Simulation summary

Formula	Symmetry	observed	Theory	Calculated band gap [eV]
Mg2SrAs2	P-3m1	-	DD-r2SCANH with spin-orbit coupling	2.24
HgAg4Ge2S7	Cc	-	r2SCANh	1.58
Fe7Sc3B2	P63/mmc	-	DFT (r2SCAN)	0.00
La6Ge3N2	I4/mmm	-	hybrid DFT (HSE06)	0.00
lead metaniobate (PbNb2O6)	C2/c	-	hybrid DFT (HSE06)	4.07
SrAl9ZrO15(BO3)	P63	-	hybrid DFT (HSE06)	6.96
zinc hexafluorogermanate (ZnGeF6)	R-3	-	hybrid DFT (HSE06)	7.27
HgTl2SiSe4	I-42m	-	r2SCANh	1.64
wolframite indium tantalate	-	-	hybrid DFT (HSE06)	5.34
Al2SiO5	Pnnm	band gap = 9.2 eV (andalusite, 300 K, normal-incidence specular reflectance)	DFT (r2SCAN)	5.67
Fe17Tc12	I-43m	-	DFT (r2SCAN)	0.00
AlIn2N3	Cmc21	-	hybrid DFT (HSE06)	2.10
ZnCdTe2	I-42d	-	HSEsol	1.81
GaBi6O12	R-3	-	DFT (r2SCAN)	0.00
La4Ti3O12	R-3	band gap = 3.95 eV (powder, diffuse reflectance onset)	DD-RSH-CAM with spin-orbit coupling	5.47
alpha-quartz-type gallium arsenate	-	-	r2SCANh	5.19
Ir2Ca2Si2B	C2/m	-	DFT (r2SCAN)	0.00
HfAgRbTe3	P21/m	-	r2SCANh	0.95
Na5AsS4Br2	Amm2	-	hybrid DFT (HSE06)	3.23
Hf3PtN	Cmcm	-	DFT (r2SCAN)	0.00
zinc-blende beryllium sulfide	F-43m	band gap = 5.5 eV	DD-RSH-CAM	4.71
CuKTe2	P21/c	-	DFT (r2SCAN)	0.85
Tl3BS3	P21/m	-	r2SCAN+rVV10	1.26
SrGa4Se7	Pmn21	-	G0W0 with spin-orbit coupling	3.21